Computed values

According to DFT-HSE06, tetragonal Br4 Cu1 Hg1 Li1 in I-4 has a calculated bandgap energy of 2.20 eV.
At the DFT-r2SCAN level, monoclinic B2 Be1 O4 in Cc (spin-restricted) shows a bulk modulus of 238 GPa.
At the r2SCAN+U level, trigonal F6 Fe1 Li3 in P-31c shows a maximum local magnetic moment of 4.07 μB, a spontaneous magnetization of 0.00 T and an energy of the lowest non-ferromagnetic order relative to the ferromagnetic state of -0.7 meV per magnetic atom.
According to DFT-PBE, monoclinic Ag3 Te2 Tl1 in Pm has an enthalpy of formation of -0.10 eV atom⁻¹.
At the r2SCAN+U level, LiZnFeF6 in P42nm shows an average volume per atom of 11.0 Å^3/atom.
Experiment gives B6 Ce1 (Pm-3m) a density of 4.82 g/cm³. According to DFT-r2SCAN, cubic B6 Ce1 in Pm-3m (spin-restricted) has a calculated density of 4.90 g/cm^3, a crystal binding energy relative to isolated atoms of 6.43 eV atom⁻¹ and an electronic DOS g(EF) of 0.79 per eV per atom.
At the r2SCAN+U level, triclinic Cl6 Cs2 Ga1 Rb1 in P-1 (spin-restricted) shows a calculated density of 3.24 g/cm^3.
According to r2SCAN+rVV10, hexagonal In1 S2 Ta1 in P-6m2 has a net magnetization of 0.00 μB/atom.
At the r2SCAN+rVV10 level, KTiBr5 in R32 shows a calculated density of 3.72 g/cm^3, an energy relative to competing phases of 41 meV atom⁻¹ and a crystal binding energy relative to isolated atoms of 3.40 eV atom⁻¹.
At the DFT-r2SCAN level, cubic Ca1 Pd6 Th1 in Fm-3m shows a calculated bandgap energy of 0.00 eV.
At the DFT-HSE06 level, NiPdP2S2 in P21 shows a calculated bandgap energy of 1.55 eV.
According to DFT-PBE, tetragonal Ge2 Ho1 Pd2 in I4/mmm has an enthalpy of formation of -0.78 eV atom⁻¹.
According to DFT-PBE, hexagonal S4 Sn1 Ti5 in P-6m2 has an enthalpy of formation of -1.24 eV atom⁻¹.
According to an optimally tuned hybrid with spin-orbit coupling, Cs2HfF6 in Fm-3m has a calculated bandgap energy of 12.56 eV.
At the DFT-HSE06 level, trigonal Li1 Nb1 Se2 in P31m shows a calculated Eg^dir of 1.38 eV.
According to DFT-PBE, orthorhombic B2 Ni4 Sc3 Si2 in Immm has a net magnetization of 0.00 μB/atom.
At the DFT-r2SCAN level, RbLu2OF5 in Pm shows a calculated density of 7.55 g/cm^3, an energy relative to competing phases of 119 meV atom⁻¹ and a crystal binding energy relative to isolated atoms of 5.71 eV atom⁻¹.
According to DFT-r2SCAN, MoRhAs in Pnma has an enthalpy of formation of -0.27 eV atom⁻¹.
According to DFT-PBE, orthorhombic Eu1 I3 K1 in Cmcm has a maximum local magnetic moment of 6.91 μB, a spontaneous magnetization of 0.37 T and an energy of the lowest non-ferromagnetic order relative to the ferromagnetic state of 0.0 meV per magnetic atom.
As measured, PbI2 (R-3m) has a volume of 41.84 Å³/atom (diffraction). According to r2SCAN+rVV10, PbI2 in P63/mmc has an average volume per atom of 41.8 Å^3/atom.
At the r2SCAN+U level, tetragonal Ca4 Mn1 O5 in P4/nmm shows an enthalpy of formation of -3.02 eV atom⁻¹.
Experimentally, Cs1 Na1 S1 (P4/nmm) has a volume of 30.43 Å³/atom (diffraction). According to DFT-r2SCAN, tetragonal Cs1 Na1 S1 in P4/nmm has an average volume per atom of 30.3 Å^3/atom.
According to r2SCANh, hexagonal Ac3 Li1 S7 Sn1 in P63 has a net magnetization of 0.00 μB/atom.
According to DFT-PBE, trigonal F9 Ir1 in P-3m1 has an average volume per atom of 22.2 Å^3/atom.
In the lab, Ca1 O1 (Fm-3m) shows a band gap of 7.0 eV. At the DFT-r2SCAN level, cubic Ca1 O1 in I-43m shows a calculated bandgap energy of 2.84 eV.
At the DFT-r2SCAN level, hexagonal Ba1 Co2 In9 in P6/mmm shows a net magnetization of 0.00 μB/atom.
According to TASK, orthorhombic O4 Ra1 Sn1 Sr1 in Aem2 has a calculated bandgap energy of 4.06 eV.
At the DFT-r2SCAN level, Sr3Sn5 in Cmcm shows a calculated density of 5.59 g/cm^3, an energy relative to competing phases of 13 meV atom⁻¹, a crystal binding energy relative to isolated atoms of 3.34 eV atom⁻¹ and an electronic DOS g(EF) of 0.41 per eV per atom.
At the DFT-r2SCAN level, orthorhombic B6 Co1 W1 Zr1 in Pmma shows a net magnetization of 0.03 μB/atom.
According to HSE06 under pressure (with r2SCAN+rVV10's cells and pressures), chalcopyrite In0.5Al0.5As in I-42d has a volume deformation potential aV of the HSE06 gap of -7.14 eV and a derivative of the minimum direct HSE06 bandgap with respect to ln V of -7.14 eV.
At the DFT-PBE level, Fe2BeB2 in P4/mbm shows a net magnetization of 0.40 μB/atom.
At the r2SCAN+U level, monoclinic Cu1 Ni1 O2 in C2 shows a net magnetization of 0.00 μB/atom.